Co4OsN4 [P-43m] by PBEsol (remark: doubtful) → electronic DOS in a window of about ±0.2 eV centered on the Fermi energy 0.570 states/eV per atom
SrPbTi2O6 [Pmm2] by PBE → hole eff. mass (directional harmonic avg.) 0.931 m0
molybdenum diboride [P63/mmc] by MACE-MPA-0 (machine-learned potential) → atomic volume 9 Å³ per atom; vs measured: MoB2 (P6/mmm): volume 8.14 Å³/atom (diffraction)
zinc-blende ZnO, ε_biax = -2% in the (111) plane by HSE06@PBE → theoretical Eg 2.4 eV; vs measured: unstrained ZnO (zinc blende, F-43m): band gap 3.27 eV